DFT results

[optB88-vdW] LN, thin film exposing the (10-11) face, ca. 9 Å thick, outermost oxygen exchanged for selenium: E_vac − E_CBM = 4.68 eV
[DFT (PBE)] In2SbBi(010) surface (P21/m), 4.8 Å thick film (remark: doubtful: it includes the strain energy of another functional's geometry): surface energy per unit area = 0.23 J/m²
[GFN1-xTB (tight binding)] Si4Ge2CSn (Cm): ΔH_mix relative to Si4Ge3Sn (P3m1) and Si4C3Sn (P3m1) = 86.47 meV atom⁻¹
[DFT (PBEsol)] Ru2Ni2Cu(001) surface (C2/m), 10.8 Å thick film: average nearest-neighbor distance ⟨dNN⟩ = 2.463 Å, distance between the top and bottom atomic planes of the slab = 9.294 Å, shortest interatomic distance d_min = 2.446 Å
[DFT (PBEsol)] α-quartz-type gallium orthoarsenate: E_f = -1.53 eV atom⁻¹; vs experiment: formation enthalpy -240.6 kcal/mol (298 K)
[PBE+D3(BJ)] MoWSe4 (P-6m2), neutral Se vacancy defect (Vac_Se) (next to 3 W), 24-atom supercell, elemental reference states: formation enthalpy = 3.21 eV
[DFT (PBE)] face-centered cubic cobalt(001) surface, 15.8 Å thick film: computed VBM–CBM gap = 0.00 eV; vs experiment: bulk Co (A1, Fm-3m): band gap 0 eV (metallic, no gap)
[TPSS] NaCl-type sodium bromide: V/N = 27.1 Å³/atom; vs experiment: volume 26.65 Å³/atom (305 K, diffraction)
[DFT (PBE)] WMo3O12 (Cm), two-dimensional crystal, N = 2 layers (remark: doubtful): IP = 8.61 eV
[DFT (PBE)] C54-titanium disilicide(001) surface, 10.7 Å thick film: near-Fermi-level density of states (DOS, window half-width ≈ 0.2 eV) = 0.585 states/eV per atom
[DFT-LDA] In3AlAs4 (Cm): shortest interatomic distance d_min = 2.437 Å
[optB88-vdW] SnSi3(010) surface (Fmm2), d_slab = 4.8 Å, hydrogen termination: excess energy per unit surface area vs. the bulk and free H2 molecules = 0.302 J/m²
[MS2] MgZn2-type HfAl2, Ti-on-Hf substitution (Ti_Hf), 1 in every 12 substituted: near-Fermi-level density of states (DOS, window half-width ≈ 0.4 eV) = 0.354 states/eV per atom
[AM05] Ga2AlAs2Sb (P3m1), Sn-on-Al substitution (Sn_Al), 1 in every 4 substituted (remark: doubtful: it includes the strain energy of another functional's geometry): substitution energy = 1.00 eV
[DFT-LDA] hcp nickel(0001) surface (P63/mmc), 4.1 Å thick film: near-Fermi-level density of states (DOS, window half-width ≈ 0.2 eV) = 1.901 states/eV per atom, degree of spin polarisation around EF = -80.31 %, highest spin magnetic moment among all atomic sites = 0.647 μ_B
[rVV10] WSeTe (P-3m1), two-dimensional crystal, N = 3 layers: energy of cleavage = 0.48 J/m²
[PET-OMAD-S (machine-learned potential)] ZrTiTe3Se, two-dimensional crystal: mixing energy relative to isostructural ZrTiSe4 and ZrTiTe4 sheets = 0.463 meV atom⁻¹
[DFT (PBEsol)] Lu4SO5 (C2): arithmetic mean of the Voigt and Reuss shear moduli = 44.62 GPa, Young's modulus (Voigt–Reuss–Hill average) = 118.6 GPa, max. Γ phonon freq. (computed cell) = 593.3 1/cm, ΔH_mix relative to Lu2S3 (R-3c) and Lu2O3 (R-3c) = 74.81 meV atom⁻¹, isotropic Poisson ratio (VRH) = 0.329, longitudinal sound speed in the polycrystalline material = 4.398 km/s
[PBE+D3(BJ)] HfZrN2I2 (R3m), sheet, 1 layer (remark: doubtful): IP = 4.98 eV
[WC] Ge5Si (Imm2) (remark: doubtful: the gap is so narrow that the bands may be crossed or inverted): computed smallest direct gap = 0.052 eV
[DFT (PBEsol)] WGeSi(100) surface (I4mm), 4.9 Å thick film: surface energy per unit area = 2.41 J/m²
[DFT (PBEsol)] MnFe2Al (Immm), Ga-on-Al substitution (Ga_Al), +0.75% equibiaxial strain in (100) ∥ cubic {110}, replacing 1 in every 8: substitution energy = 0.36 eV
[PET-OMAD-S (machine-learned potential)] Sc4InN5 (C2/m), (100) surface, 13.8 Å film: surface energy per unit area = 3.22 J/m²
[DFT (PBEsol)] W6C5(110) surface (C2/m), 8.7 Å thick film: surface energy per unit area = 2.43 J/m²